Calculated properties

ordered NiAl₁.₅In₁.₅ in #10 | WC | calculated bandgap energy: 0.00 eV
LaNi2As2 in P4/nmm, (100) surface, 4.3 Å film | DFT-PBE | calculated bandgap energy: 0.00 eV
Ga3As2Sb in Imm2, (010) surface, 18.6 Å film | HSE06@PBE | calculated bandgap energy: 1.14 eV
MnNiTe₂(101̄0) slab in #164, 3.5 Å thick film | DFT-PBEsol | calculated bandgap energy: 0.00 eV
ordered Sn₀.₂₅Si₀.₇₅C(112̄0) slab in #160, 8.1 Å thick film | HSEsol (remark: doubtful: the step to a band edge, which was taken from another method's bands, may not hold here) | calculated bandgap energy: 0.75 eV
Ti₃NiSi₄ in #6 | DFT (r2SCAN) | calculated bandgap energy: 0.00 eV
rock-salt ZnS | DFT-PBEsol | calculated bandgap energy: 0.00 eV; vs expt.: ZnS (F-43m): band gap 3.7 eV (295 K, optical transmission)
ordered SnGe₀.₅Si₁.₅N₄ in #6 | PBE0@PBE | calculated bandgap energy: 3.85 eV
ordered CuS₀.₅Te₀.₅ in #99, sheet, number of layers: 1 | DFT (r2SCAN) | calculated bandgap energy: 0.00 eV
ordered Mg₀.₅Zn₀.₅Te(112̄0) slab in #160, 8.8 Å thick film | MS2 | calculated bandgap energy: 2.44 eV
CaCd₃ in #221 | DFT-PBE | calculated bandgap energy: 0.00 eV
ordered BiSBr₀.₇₅Cl₀.₂₅ in #6 | hybrid DFT (HSE06) | calculated bandgap energy: 2.60 eV
rock-salt ZrN in Fm-3m, (110) surface, 9.8 Å film | DFT-PBE | calculated bandgap energy: 0.00 eV; vs expt.: bulk ZrN (Fm-3m): band gap 0 eV (a metal, no gap)
ScInGa2O6 in P-3m1 | DFT-PBEsol | calculated bandgap energy: 2.16 eV
SnSi5 in I-4m2, (100) surface, 4.0 Å film, hydrogen-capped | HSE06@PBE | calculated bandgap energy: 2.23 eV
CuO(101) slab in #131, 5.1 Å thick film | PBE+D3(BJ) | calculated bandgap energy: 0.00 eV